DFT results

* Cu₂NI (space group C2, no. 5): RPBE formation energy 0.5 eV per atom
* WNbO₄ (space group Cmmm, no. 65), (100) facet, 14.1 Å thick film: DFT (PBE) mean distance to the nearest neighbour 1.980 Å, distance between the film's outermost nuclei 13.69 Å, shortest distance between two atoms 1.841 Å
* TlNa (space group Fd-3m, no. 227), (001) facet, 11.2 Å thick film: DFT (PBEsol) surface energy 0.4 J/m²
* B2 AlPd (space group Pm-3m): DFT (PBE) density of states within about 0.2 eV of the Fermi level 0.314 states/eV per atom
* GaP, Se_{P} center, Se doping level: 12.5%: MS2 theoretical widest gap near the Fermi level 1.207 eV, theoretical gap between filled and empty levels 0.000 eV; vs observed: undoped GaP (F-43m): band gap 2.26 eV (300 K)
* LaSbTe (space group P4/nmm, no. 129), (100) facet, 10.9 Å thick film: DFT (PBEsol) surface energy 0.9 J/m²
* WMoGeSi3 (space group Amm2), (010) surface, 4.6 Å film: DFT (PBEsol) work function 4.5 eV
* theta-Al₂O₃, (100) facet, 22.9 Å thick film: DFT (PBEsol) mean distance to the nearest neighbour 1.791 Å, distance between the film's outermost nuclei 21.08 Å, shortest distance between two atoms 1.752 Å
* Al₃GaAs₄ (space group Amm2, no. 38): r2SCAN meta-GGA volume 23 Å³ per atom
* w-BN (space group P6₃mc, no. 186): r²SCAN+D4 theoretical band gap 5.7 eV; vs observed: BN (h-BN, P63/mmc): band gap 6.1 eV
* ReAg2Cl6 (space group R-3), Cd substituting for Ag, 25% Cd: DFT-LDA net spin moment of the cell 5 μB, largest spin moment on one atom 1.777 μB
* Mn2FeNi (space group P4/mmm): MACE-MPA-0 (machine-learned potential) volume 12 Å³ per atom